First-principles data

| Formula | Space group | System | Theory | Result | experimental value |
|---|---|---|---|---|---|
| Ga2CaTe2S2 | R-3m | (0001) facet | r2SCAN+rVV10 | ionisation energy 5.63 eV | - |
| ZnTiGe | P4/nmm | - | DFT-r2SCAN | modulus of rigidity 50 GPa; Young's modulus 131 GPa | - |
| Ni2TaHf3 | Fd-3m | - | DFT-r2SCAN | r2SCAN full-QHA average linear CTE at 300 K 7.8 ppm/K; r²SCAN fraction of the positive part of CTE(300 K) compensated by modes with γi < 0 0.00 %; thermally induced film stress on silicon per unit temperature difference (from the r2SCAN expansion coefficient) 1.09 MPa/K | - |
| Ni3Zn2O8 | C2/m | - | r2SCAN+U | magnetization M 0.00 μB/atom | - |
| NaGaBO3F | P-6 | - | r2SCAN+rVV10 | V/N 11.4 A^3/atom | - |
| NbCaN2 | R-3m | compare: mixture | PBEsol against the same mixture relaxed again | formation energy with respect to competing phases (PBEsol) -36 meV/atom | - |
| Hf4ScC5 | I4/m | (310) facet | DFT-r2SCAN | workfunction 4.48 eV | - |
| Ta4TiZrO8N4 | P-1 | (121) facet | DFT-r2SCAN | surface formation energy 1.26 J m-2 | - |
| AlIn3Zn4P4Te4 | R3m | carriers: both | DFT-HSE06 | p-type Fermi surface complexity factor calculated with the HSE06 hybrid functional 1.2; assured hole complexity factor calculated with the HSE06 hybrid functional 1.2; minimum vertical separation between the two highest valence bands near the VBM (HSE06) 0.13 eV; average effective mass of the heavier carrier (HSE06) 0.35 m0 | - |
| Y2Lu2C3 | I213 | temperature: 300 | Boltzmann equation in PET-MAD, on a structure that the potential relaxed and DFT didn't | average lattice thermal conductivity at 300 K from the Boltzmann transport equation with a machine-learned potential 1.70 W/mK; lattice thermal conductivity (LTC) along the highest-LTC direction, MLFF-based BTE, 300 K 1.70 W/mK; lowest principal lattice thermal conductivity (LTC) at 300 K from a phonon BTE calculation with a machine learning potential (MLP) 1.70 W/mK; ratio of maximum to minimum directional lattice thermal conductivity at 300 K from the Boltzmann transport equation with a machine learning interatomic potential 1.00; directionally averaged lattice thermal conductivity κL of the isotopically pure crystal at 300 K from the phonon BTE with an ML potential 1.70 W/mK; phonon ⟨Γ/ω⟩ at 300 K (MLIP, BTE) 4.28 % | - |
| WTc4Si3 | I4/mcm | (211) surface | DFT-r2SCAN | workfunction 4.66 eV | - |
| Cs4TiSiAs4 | I222 | temperature: 300 | Boltzmann equation in r2SCAN | orientation-averaged phonon thermal conductivity at 300 K from r²SCAN Boltzmann transport calculations 0.64 W/mK; worst-direction phonon thermal conductivity kph at 300 K (Boltzmann transport, r2SCAN) 0.25 W/mK; ratio of maximum to minimum directional lattice thermal conductivity at 300 K from the Boltzmann transport equation with the r2SCAN functional 5.20; ⟨Γ/ω⟩ (phonon BTE, r2SCAN, 300 K) 4.65 %; Wigner coherence term as a fraction of the total lattice thermal conductivity at 300 K (r2SCAN, Boltzmann transport) 15.43 % | - |
| Ti3La4O12 | P31c | - | r2SCANh, of the electrons alone, at long wavelengths | index of refraction 2.244; double refraction 0.127 | - |
| α-niobium dioxide | I41/a | - | DFT-r2SCAN | K0 237 GPa | bulk modulus 236 GPa (distorted rutile (alpha), single crystal, ultrasonic measurements) |
| Ga2Be3Fe6Si5 | P4/mmm | - | DFT-PBEsol | density 6.37 g cm⁻³; formation energy with respect to competing phases 136 meV/atom; DOS(EF) 0.30 per eV per atom | - |
| Li2Pd2H3 | P4/mmm | spin-orbit: if heavy | r2SCAN with the coupling to phonons | r2SCAN electronic specific heat coefficient γ, including any spin-orbit correction 4.27 mJ/(mol K²) | - |
| HfCN2F2 | P4/mmm | - | r2SCANh | electronic dielectric constant 3.27; min ω_opt(Γ) 89 1/cm; highest Γ-point phonon frequency including LO–TO splitting 2322 1/cm | - |
| rock-salt tin arsenide | Fm-3m | - | r2SCAN+rVV10 | K0 76 GPa | - |
| Bi3Se4 | R-3m | - | r2SCAN+rVV10 | V/N 29.1 A^3/atom | volume 29.67 Å³/atom (diffraction) |
| MnTaTe | F-43m | - | r2SCAN+rVV10 | density 11.62 g cm⁻³; formation energy with respect to competing phases 369 meV/atom; crystal binding energy relative to isolated atoms 4.78 eV per atom | - |
| BeAg2GeO4 | I-4 | - | DFT-r2SCAN | modulus of rigidity 32 GPa; Young's modulus 90 GPa | - |
| ReRuSi2 | Fm-3m | - | DFT-r2SCAN | 58.4 nm reflectivity calculated with time-dependent DFT 47.4 %; 30.4 nm reflectivity calculated with time-dependent DFT 0.69 %; TDDFT absorption depth at 58.4 nm 6.7 nm; TDDFT absorption depth at 30.4 nm 31.4 nm | - |
| HfRbCsO3 | C2/c | - | DFT-r2SCAN | V/N 21.2 A^3/atom | - |
| InBi2K3S6 | C2/m | - | DFT-HSE06 | calculated E_gap 2.48 eV | - |